Simulation summary

In2SnBi2 in C2/m / BLYP (remark: doubtful) / DOS near E_F (about ±0.2 eV): 0.355 states/eV per atom
LaScSbTe in R3m, at the lattice parameters of LaYSbTe / rev-vdW-DF2 / DOS near E_F (about ±0.2 eV): 0.528 states/eV per atom / Fermi-surface average of v_F: 4.949 10⁵ m/s
La3Y2Si2O12 in C2/m / HSEsol / DOS near E_F (about ±0.4 eV): 0.327 states/eV per atom
TiPt2Se4Te2 in P-3m1 / HSE06 hybrid DFT / DOS near E_F (about ±0.2 eV): 0.189 states/eV per atom / spin polarization near the Fermi level: 71.35 % / maximum local spin moment: 0.228 μB
Cd2Hg2SeTe3 in R3m / PET-OMAD-S (machine-learned potential) / lowest optical phonon frequency at Γ (imaginary shown as negative): 15.41 1/cm
Er2SbO2 in I4/mmm / r2SCAN meta-GGA / magnetic moment: 1.18 μB/atom
NbRh in P4/mmm / BEEF-vdW / volume per atom: 16.0 Å^3/atom [lab value: volume 15.38 Å³/atom (diffraction)]
Pd4Al3 in Immm / optB88-vdW / volume per atom: 15.2 Å^3/atom
Cd3Se2Te in P3m1, ε_biax = -1.5% in the (0001) plane / DFT (PBEsol) (remark: doubtful: the gap is so narrow that the bands may be crossed or inverted) / theoretical energy gap: 0.02 eV
HfPdAgIn in F-43m / HSE06 hybrid DFT / theoretical energy gap: 0.00 eV
Tl6AsPO8 in P3 / DFT-LDA (remark: doubtful: it includes the strain energy of another functional's geometry) / formation energy: -1.38 eV/atom
Be in P63/mmc, [0001]–[11-20] shear strain: +1.8% / DFT (PBEsol) / electron-phonon interaction constant lambda: 0.176 / electron MFP at 300 K: 57.56 nm [lab value: unstrained Be (P63/mmc): electron–phonon coupling constant 0.23 (by McMillan's formula, from Tc and Debye temperature, mu* = 0.1)]
NiCo4Pd in P2/m / HSE06 hybrid DFT / theoretical energy gap: 0.00 eV
LaY2InN in P4/mmm / HSE06 hybrid DFT / theoretical energy gap: 0.00 eV
ZrNiCuAl in F-43m, ε_biax = +1.5% in the (001) plane / r2SCAN meta-GGA / DOS near E_F (about ±0.2 eV): 0.430 states/eV per atom / Fermi-surface average of v_F: 3.787 10⁵ m/s / E(ε) − E(0): 3.404 meV per atom / mean in-plane stress σ_∥ (positive = tensile): 2.689 GPa
CdSe in P42/mnm, [110]–[001] shear strain: +1.2% / bond-order (force field) / E(ε) − E(0): 0.202 meV per atom / shearing stress (τ): 0.184 GPa
Au2Ag2In3Sn5 in Fmm2 / DFT-LDA (remark: doubtful: it includes the strain energy of another functional's geometry) / formation energy: -0.11 eV/atom
Be2Si2P3Sb in C2 / LAK / electron effective mass m*: 0.32 m_0
WNb2Mo3 in P4/mmm / r2SCAN meta-GGA / product of resistivity and electron mean free path along the c direction: 9.172 10⁻¹⁶ Ω m²
NbWIr6 in P-6m2 / DFT (PBEsol) / C33: 714.6 GPa / C44: 188.7 GPa / polycrystalline Poisson's ratio ν (Hill average): 0.256 / polycrystalline P-wave velocity: 5.628 km/s / polycrystalline shear wave velocity: 3.221 km/s / elastic Debye temperature θ_D: 437.5 K
Ca2Tl3Al in Cm / HSE06 hybrid DFT / volume per atom: 27.5 Å^3/atom
Pb2Sn2SeTe3 in R3m / MACE-MPA-0 (machine-learned potential) / volume per atom: 32.9 Å^3/atom
In2Te5 in I4/m, ε_biax = -1.5% in the (001) plane / HSE12s / theoretical energy gap: 1.56 eV
As5P3 in P1 / rVV10 / volume per atom: 23.1 Å^3/atom